SCAN+rVV10 predicts that Au₂SnSb (#166) has a computed energy band gap of 0.00 eV.

DFT (r2SCAN) predicts that a (100)-oriented surface of SnGeO₄ (#47) (film 7.6 angstroms in thickness) has a computed energy band gap of 0.96 eV.

mTASK predicts that LuAlF₆ (#225) has a computed energy band gap of 11.17 eV.

optB88-vdW gives Nb2CrMo3 (R-3m) a computed energy band gap of 0.00 eV.

hybrid DFT (HSE06) predicts that a (100)-oriented surface of AgCuZn₂ (#119) (film 7.4 angstroms in thickness) has a computed energy band gap of 0.00 eV.

hybrid DFT (HSE06) predicts that a (100)-oriented surface of SrCu₂Si₂ (#139) (film 6.2 angstroms in thickness) has a computed energy band gap of 0.00 eV.

HSE06+D3 gives an atomically thin sheet of MgMn₂O₈ (#164) (layer count 1) a computed energy band gap of 3.16 eV.

hybrid DFT (HSE06) predicts that the (100) surface of Tl2ZnF4 (I4/mmm) (10.3 Å film) has a computed energy band gap of 4.30 eV.

HSE03 predicts that a sheet of CoCrS2Br2 (P21/m) (2 layers) has a computed energy band gap of 1.50 eV.

hybrid DFT (HSE06) gives the (110) surface of TiAu2Zn2 (Cmcm) (8.2 Å film) a computed energy band gap of 0.00 eV.

hybrid DFT (HSE06) gives chalcopyrite magnesium silicon nitride a computed energy band gap of 4.76 eV. Experimentally, MgSiN2 (wurtzite-type superstructure, orthorhombic, Pna21) has a band gap of 5.6 eV (powder, X-ray absorption and emission spectroscopy).

hybrid DFT (HSE06) gives a (112̄0)-oriented surface of Mg₂YCu₂Ge₂ (#166) (film 10.5 angstroms in thickness) a computed energy band gap of 0.00 eV.